Calculated properties

Task: estimate the DFT-LDA result for IrCo2GeSi2 (space group P4mm).
Answer: cell volume per atom 12 Å^3/atom

Task: estimate the HSE06 hybrid DFT result for Pb2SnSTe2 (space group Imm2).
Answer: cell volume per atom 31 Å^3/atom

Q: What does DFT-LDA give for CaAlF6 (space group Fm-3m) (+1.5% [111] uniaxial strain)?
A: The cell volume per atom is 16 Å^3/atom.

Task: estimate the r²SCAN+D4 result for BeZn4S4Se (space group R3m).
Answer: cell volume per atom 19 Å^3/atom

Task: estimate the PET-MAD-S 1.6 (machine-learned potential) result for ScPo (space group P63/mmc).
Answer: cell volume per atom 28 Å^3/atom
Experiment gives ScPo (P63/mmc) a volume of 26.50 Å³/atom (diffraction).

Q: What does SG4 give for CdIn2SiAs4 (space group I-42m)?
A: The cell volume per atom is 26 Å^3/atom.

Q: What does HSE06 hybrid DFT give for Sr5CaGe2O2 (space group I4/mmm)?
A: The cell volume per atom is 25 Å^3/atom.

Q: What does r2SCAN meta-GGA give for L12 TaCo3 (space group Pm-3m)?
A: The cell volume per atom is 12 Å^3/atom.
Experimentally, it has a volume of 12.36 Å³/atom (diffraction).

Task: estimate the DFT (PBEsol) result for ordered Al0.5Ga0.5P (space group P-4m2) (1/1 SL).
Answer: cell volume per atom 20 Å^3/atom

Task: estimate the r2SCAN meta-GGA result for GaAlS2Se (space group Cm).
Answer: cell volume per atom 23 Å^3/atom

Task: estimate the SCAN result for ZnScSe2 (space group R-3m).
Answer: cell volume per atom 21 Å^3/atom

Task: estimate the PET-OMat-S (machine-learned potential) result for RuCoAl (space group Cmcm).
Answer: cell volume per atom 13 Å^3/atom

Q: What does DFT (PBEsol) give for BaSnS3 (space group R-3c)?
A: The cell volume per atom is 25 Å^3/atom.

Q: What does GFN1-xTB (tight binding) give for Ge2Sn7C (space group R3m)?
A: The cell volume per atom is 27 Å^3/atom.

Q: What does r²SCAN+D3(BJ)+SOC give for ScInS3 (space group P21/m)?
A: The cell volume per atom is 22 Å^3/atom.

Task: estimate the OFR2 result for Ni7Ag (space group Fm-3m).
Answer: cell volume per atom 11 Å^3/atom

Q: What does PET-MAD-S 1.6+D3(BJ) (machine-learned potential) give for HfS2BrCl (space group P1)?
A: The cell volume per atom is 25 Å^3/atom.

Q: What does PET-OMAD-S+D3(BJ) (machine-learned potential) give for Ca2SCl2 (space group P-3m1)?
A: The cell volume per atom is 24 Å^3/atom.

Q: What does SCAN give for KLiSe (space group P4/nmm) (P = 4.5 GPa)?
A: The cell volume per atom is 21 Å^3/atom.
In experiments on KLiSe (P4/nmm) at ambient pressure, the volume is 24.62 Å³/atom (diffraction).

Task: estimate the PET-OMAD-S (machine-learned potential) result for HfTiRh2As2 (space group P-4m2).
Answer: cell volume per atom 17 Å^3/atom

Q: What does WC give for CaPdRhP2 (space group I-4m2)?
A: The cell volume per atom is 16 Å^3/atom.

Q: What does rev-vdW-DF2 give for GeO (space group P63mc)?
A: The cell volume per atom is 17 Å^3/atom.

Task: estimate the PET-MAD-S 1.6 (machine-learned potential) result for Pb2ZnS3 (space group Cmcm).
Answer: cell volume per atom 24 Å^3/atom

Task: estimate the DFT (PBEsol) result for CaAg2 (space group Imma) (+3% isotropic strain within the (010) plane).
Answer: cell volume per atom 23 Å^3/atom
Measurements on unstrained CaAg2 (Imma) find a volume of 23.05 Å³/atom (diffraction).

Task: estimate the HSE06+D3(BJ) result for Sc4SSe3Te2 (space group R3m).
Answer: cell volume per atom 24 Å^3/atom

Task: estimate the HSEsol result for FeNi5Ga2 (space group I4/mmm) (remark: doubtful: it relaxed to a cell whose proportions differ from the given one's by over 8%).
Answer: cell volume per atom 11 Å^3/atom

Q: What does MACE-MPA-0 (machine-learned potential) give for CoNi3Si8 (space group Pm-3m)?
A: The cell volume per atom is 13 Å^3/atom.

Task: estimate the DFT (PBEsol) result for Na2HgSnS4 (space group I-4).
Answer: cell volume per atom 27 Å^3/atom

Task: estimate the r²SCAN+D3(BJ) result for ZrS3 (space group P21/m) (-3% [010] uniaxial strain).
Answer: cell volume per atom 20 Å^3/atom

Task: estimate the SOGGA result for Ta2VB4 (space group Immm).
Answer: cell volume per atom 10 Å^3/atom

Q: What does DFT (PBEsol) give for Ta2Pt3 (space group Fmmm)?
A: The cell volume per atom is 16 Å^3/atom.

Task: estimate the DFT (PBEsol) result for CaRuAs (space group P-6m2).
Answer: cell volume per atom 21 Å^3/atom